Simulation summary

- monoclinic MgCd₂ZnTe₄ in Pm, 1.5 GPa: r2SCAN mean electron mass 0.13 electron masses
- tetragonal Na₂NiCoAs₂ in P4̄m2: PBE volume 18.1 Å³ per atom
- monoclinic ScGa₂Y₃N₆ in C2/m, cell parameters taken from ScGa₂In₃N₆: PBE0 computed smallest direct gap 2.955 eV
- cubic PbHfO3 in Pm-3m: MACE-MPA-0 (machine-learned potential) longitudinal speed of sound in a polycrystal 5.360 km/s, transverse speed of sound in a polycrystal 2.939 km/s, elastic Debye temperature 401.2 K
- orthorhombic Zr₂PtNi in Amm2, (001) plane strained biaxially by +0.75%: PBEsol longest distance from Ni to its first shell of neighbours 2.887 Å, strain normal to the (001) plane -0.734 %
- cubic HfO₂ in Fm3̄m: LDA energy of formation -3.85 eV per atom [expt.: HfO2 (monoclinic, P21/c): formation enthalpy = -1113 kJ/mol, or -3.845 eV/atom (298 K)]
- CoH in Fm-3m: HSE06 computed band gap 0.00 eV
- LaAlO3 in I4/mcm: MACE-MPA-0+D3(BJ) (machine-learned potential) energy relative to the Pm-3m structure -4.73 meV/atom
- hexagonal Ta₂VC₃ in P6̄, cell parameters taken from Ta₂VN₃: PBEsol density of states within about 0.2 eV of the Fermi level 0.617 states/eV per atom
- zincblende HgTe: PBEsol energy relative to the P3121 structure -44.26 meV/atom
- trigonal Mo₂Se₃Te in P3m1, (0001) plane strained biaxially by -1.5%: HSE06@PBE computed band gap 1.05 eV [expt.: Mo2Se3Te (alloy, P63/mmc): optical gap = 1.42 eV (1 layer, photoluminescence peak)]
- hexagonal CaEu₂Al₃Si₃ in P6₃/mmc: PBE+U lattice constant a 4.233 Å, lattice constant c 27.06 Å
- monoclinic Si₂GeN₄ in P2₁/m, +1.2% [100]/[010] shear strain: GFN1-xTB (tight binding) hole mass (harmonic mean over directions) 2.087 m_e, energy relative to the unstrained cell 0.312 meV/atom, shear stress 0.703 GPa
- O3-NaCrO₂: PBE largest spin moment on one atom 2.718 μB
- corundum-type Mn₂O₃: PBE (remark: not the ground state) net moment 1.27 μB per atom
- tetragonal K₂TaNbO₆ in P4/mmm: r2SCAN lattice constant a 3.996 Å, lattice constant c 7.993 Å, density 5.829 g/cm³, mean distance to the nearest neighbour 2.162 Å